We ran GGA-PBEsol on AlAgSTe (I2₁2₁2₁) and found that its calculated widest gap near the Fermi level is 0.951 eV and its calculated gap between filled and empty levels is 0.951 eV. When RaF2 (Fm-3m) is measured, the volume is 21.52 Å³/atom (diffraction). When fluorite-type RaF₂ is calculated with r²SCAN+SOC, the volume is 21.7 Å³ per atom. When BNbO₄ (F4̄3m) is calculated with r²SCAN, the calculated smallest direct gap is 5.187 eV. When Cl_C (site 2 of 3) in Ti₈C₅ (R3̄m) (5% Cl) is calculated with MVS, the density of states within about 0.4 eV of the Fermi level is 0.438 states/eV per atom. We ran N12-SX on the (110) surface of CsAlSe2 (Ama2) (11.0 Å film) (remark: doubtful: the cells may differ in a second way, such as a distortion that only some of them made, so their differences needn't come from the stated change) and found that its ionization energy is 5.57 eV. When Lu_Sc (9-fold site) in SnRu₅Sc₆ (C2/m) (1 in 12) is calculated with GGA-PBEsol, the density of states within about 0.4 eV of the Fermi level is 0.443 states/eV per atom. We ran SOGGA on AgCuK₄Sb₂ (C2/m) and found that its calculated band gap is 1.05 eV. We ran GGA-PBEsol on the (100) Pt₂GdGe₂ surface (P4/nmm) (6.4 Å film) and found that its work function is 4.26 eV. We ran BEEF-vdW on Br substituting for Te (site 2 of 2) in Pd13Te3 (Fd-3m) (1 in 6) (remark: doubtful: it includes the strain energy of another functional's geometry) and found that its substitution energy is 1.62 eV. When I substituting for Se (site 2 of 4) in Pb7Se4Te3 (Cm) (1 in 12) is calculated with GGA-PBEsol, the calculated widest gap near the Fermi level is 0.380 eV and the calculated gap between filled and empty levels is 0.000 eV. When Sc2TiO5 (Cmcm) is calculated with SevenNet-0 (machine-learned potential), the bulk modulus is 157 GPa. We ran LDA on Sn₃PbTe₂Se₂ (Cmmm) and found that its formation energy is -0.33 eV per atom. In experiments on Zn2Mg (P63/mmc), the volume is 16.23 Å³/atom (diffraction). We ran GGA-PBEsol on Zn₂Mg (C2/c) and found that its volume is 16.1 Å³ per atom. When In2O3 (Ia-3) is measured, the ionisation energy is 8.15 eV. We ran GGA-PBEsol on the (001) surface of In2O3 (C2/m) (6.6 Å film) and found that its ionization energy is 6.70 eV. We ran MS1 on a neutral O vacancy (site 1 of 5) in ErAgW2O8 (C2/m) (24-atom cell) and found that its net spin moment of the cell is 6 μB and its largest spin moment on one atom is 2.893 μB. When neutral V_Nb (site 2 of 4) in TiNb₄TaC₃ (Cm) (36-atom cell) is calculated with r²SCAN, the mean outward shift of the defect site's first shell of neighbours is 0.051 Å and the largest shift of a host atom is 0.086 Å. We ran GGA-PBEsol on neutral V_O (site 1 of 4) in NiAsO₂ (P1) (32-atom cell) (remark: not the ground state) and found that its density of states within about 0.4 eV of the Fermi level is 0.448 states/eV per atom, its spin polarisation near the Fermi level is -17.83 %, its net spin moment of the cell is 3.972 μB and its largest spin moment on one atom is 0.970 μB. When Ga₃AlIn₂Te₅Se (Cm) is calculated with MS-B86bl, the hole mass (harmonic mean over directions) is 0.425 m_e. When the (010) NiPuC₂ surface (Amm2) (4.5 Å film) is calculated with GGA-PBEsol, the work function is 3.67 eV. When the (110) In₂AgSc₃ surface (P4/mmm) (7.1 Å film) is calculated with r²SCAN, the surface energy is 1.13 J/m². We ran vdW-DF2 on Zr_Ti in PdTiTe₄ (P3̄m1) (1 in 4) (remark: doubtful: it includes the strain energy of another functional's geometry) and found that its substitution energy is -0.68 eV. We ran GGA-PBEsol on Fe_Co in Al₂CoRh₂MnTi₂ (P4̄m2) (1 in 4) and found that its substitution energy is 0.35 eV. In the lab, MoAs2 (C2) shows a volume of 16.77 Å³/atom (diffraction). We ran PET-OMat-S (machine-learned potential) on MoAs₂ (Cmc2₁) and found that its volume is 17.3 Å³ per atom. When Pt substituting for Ag in AgP3O8 (C2/m) (1 in 4) is calculated with r²SCAN, the net spin moment of the cell is 1 μB. When Ga₄Ba (I4/mmm) is calculated with HSE, the calculated band gap is 0.00 eV. We ran LDA on the (0001) MoV₄ surface (R3̄m) (17.4 Å film) (remark: doubtful: it includes the strain energy of another functional's geometry) and found that its surface energy is 3.27 J/m². We ran GAM on the (100) Zn₅Ag₂Ni surface (I4/mmm) (8.0 Å film) and found that its work function is 4.00 eV. We ran LDA on neutral V_O (next to 1 Sn and 3 Zn) in Sn₂Zn₃MgO₈ (Imm2) (28-atom cell, from the pure elements) (remark: doubtful: it includes the strain energy of another functional's geometry) and found that its formation energy is 4.49 eV. We ran GGA-PBEsol on Li_Nb in WC-type NbN (1 in 18) and found that its substitution energy is 2.20 eV. When VZr₂Hf₄Sb₂ (Amm2) is calculated with MACE-MPA-0 (machine-learned potential), the transverse speed of sound in a polycrystal is 2.142 km/s and the elastic Debye temperature is 257.0 K. When the (100) surface of K2NaCdF6 (I4/m) (12.0 Å film) is calculated with PET-MAD-S 1.6 (machine-learned potential), the surface energy is 0.47 J/m². When VRh8 (I4/mmm) is calculated with GGA-PBEsol, the formation energy is -0.18 eV per atom.